Computed values

formula, space group, case, functional, remark, result, experiment
V3GeSe8, -, sheet, PBE, -, work function φ 5.24 eV, -
WSeTe, #187, +2% biaxial strain in the (0001) plane, GLLB-SC, -, mh* (harmonic average over directions) 0.558 mₑ, -
WMoTe4, #187, "+3% biaxial strain in the (0001) plane, other dimensions held", SCAN, -, electron effective mass 0.70 mₑ, -
AgVTe2, #166, -, PBEsol, not the ground state, heat of formation -0.06 eV/atom, -
NbW2Mo3, #12, -, PET-MAD-S 1.6 (machine-learned potential), -, compression modulus 189 GPa, -
CoNiO2, #166, +0.75% uniaxial strain along [0001], PBEsol, -, calculated energy band gap 0.00 eV, -
thortveitite-type In2Ge2O7, #12, at 5 GPa, PBEsol+D3, -, calculated Eg (direct) 2.269 eV, In2Ge2O7 (C2/m) at ambient pressure: band gap = 4.43 eV
CuGaS2, #156, -, PBE, -, electronic density of states near the Fermi level (within about 0.2 eV) 0.111 states/eV per atom, -
Li4CaSe2I2, P4/mmm, -, PBEsol, -, elastic Debye temperature θD 204.7 K, -
Si3C, R3m, "-3% uniaxial strain along [0001], other dimensions held", PET-OMAD-S (machine-learned potential), without LO-TO splitting, highest phonon wavenumber at q = 0 (without LO–TO splitting) 764 cm-1, -
orthorhombic perovskite SrZrO3, #62, -3% uniaxial strain along [010], PET-OMat-S+D3(BJ) (machine-learned potential), -, atomic volume 13.7 Å³ per atom, unstrained SrZrO3 (Pnma): volume = 13.79 Å³/atom (diffraction)
RbZrBr3, #194, -, PET-OMat-S (machine-learned potential), -, atomic volume 33.3 Å³ per atom, -
La-123 (Ba2LaCu3O7), -, "+2% biaxial strain in the (001) plane, other dimensions held", PBEsol, doubtful, ΔE vs. the undeformed cell 9.714 meV atom⁻¹; average in-plane stress (tensile positive) 6.023 GPa, -
MoSTe, R3m, at 2 GPa, PBE+D3(BJ), -, lattice constant a 3.303 Å; lattice constant c 18.57 Å; density 7.259 g cm⁻³; average nearest-neighbor distance 2.507 Å, -
Zn2SeTe, #156, -, TASK, -, calculated Eg (direct) 1.878 eV, "ZnSe0.5Te0.5 (alloy, F-43m): band gap = 2.12 eV"
H2MnFeO4, Pmc21, -0.5% uniaxial strain along [010], r2SCAN, -, atomic volume 8.4 Å³ per atom, -
TaMoSe3Te, -, "2D slab, +1% biaxial strain in its plane", WC, -, electronic density of states near the Fermi level (within about 0.2 eV) 0.540 states/eV per atom, -
CdS, P63mc, on the lattice of CdSe, SevenNet-0+D3(BJ) (machine-learned potential), -, second-order elastic constant C44 15.48 GPa; VRH Poisson's ratio 0.257; longitudinal wave velocity of the polycrystalline aggregate 3.567 km s⁻¹; S-wave velocity of the polycrystalline material 2.040 km s⁻¹; elastic Debye temperature θD 220.2 K, "unstrained CdS (P63mc): transverse speed of sound = 1.79 km/s; unstrained CdS (hexagonal, P63mc): Poisson's ratio = 0.38 (polycrystal, 293 K); unstrained CdS (hexagonal, class 6mm, P63mc): C44 = 15 GPa; unstrained CdS (wurtzite, P63mc): longitudinal speed of sound = 4.24 km/s, Debye temperature = 219 K (0 K)"
Hf2Si3C5, #160, -, SCAN, -, mh* (harmonic average over directions) 0.500 mₑ, -
In2O3, R-3c, at 15 GPa, MACE-MPA-0+D3(BJ) (machine-learned potential), -, atomic volume 12.0 Å³ per atom, In2O3 (R-3c) at ambient pressure: volume = 12.61 Å³/atom (diffraction)
Mg4ZnO5, #166, -, SevenNet-l3i5+D3(BJ) (machine-learned potential), -, atomic volume 9.4 Å³ per atom, -
GeSb2STe3, -, "2D slab, -1.5% uniaxial strain in its plane, at right angles to a shortest lattice vector", PET-OMat-S (machine-learned potential), -, ΔE vs. the undeformed cell 0.730 meV atom⁻¹; uniaxial stress (tension positive) -0.689 N/m, -
Mg2FeAs2O8, #14, -, r2SCAN, -, total magnetic moment per atom 0.31 μB per atom, -
Ga3P2As, #115, +1.5% uniaxial strain along [100], PBEsol, -, calculated Eg (direct) 1.134 eV, -
Te-I, -, -, LDA, -, lattice constant a 4.280 Å; lattice constant c 5.943 Å; density 6.742 g cm⁻³; average nearest-neighbor distance 2.911 Å, "a = 4.457, c = 5.926 Å (α (γSe type), 298 K), density = 6.24 g/cm³ (hexagonal-rhombohedral, 293 K)"
AlInN2, #156, -, PBEsol, -, electron effective mass 0.12 mₑ, -
Hg2PF, R3m, at 6 GPa, PBEsol, -, atomic volume 17.3 Å³ per atom, -
HfZrSi2O8, #82, -, MACE-MPA-0+D3(BJ) (machine-learned potential), -, atomic volume 9.9 Å³ per atom, -
In2TeSe, #160, -, PBE0, -, calculated energy band gap 1.20 eV, -
CaPt5, #191, -, LDA, -, electronic density of states near the Fermi level (within about 0.2 eV) 0.574 states/eV per atom, -
InGaPAs, #25, -, PET-OMat-S (machine-learned potential), -, atomic volume 25.1 Å³ per atom, -
Ga2AlB2N5, #44, -2.4% biaxial strain in the (001) plane, rVV10, -, lattice constant a 2.859 Å; lattice parameter b 14.27 Å; lattice constant c 4.326 Å; density 4.856 g cm⁻³; average nearest-neighbor distance 1.691 Å; shortest Ga–neighbor distance in the first coordination shell 1.916 Å, -